DFT results

We ran DFT (r2SCAN) on lithium thioindate (LiInS2) (Cm) and found that its V/N is 23 Å³ per atom. Experimentally, LiInS2 (Pna21) has a volume of 22.43 Å³/atom (diffraction).
We ran DFT (r2SCAN) on Os4LuLaP4 (P4/mmm) and found that its V/N is 17 Å³ per atom.
We ran hybrid DFT (HSE06) on Ta2SrBa3O9 (P-3m1) and found that its calculated Eg is 5.0 eV.
When Pa3O5Cl5 (Amm2) is calculated with r2SCAN+rVV10, the D_calc is 5.52 g/cm^3, the decomposition energy (negative if stable) is 110 meV per atom and the cohesive energy is 6.20 eV atom⁻¹.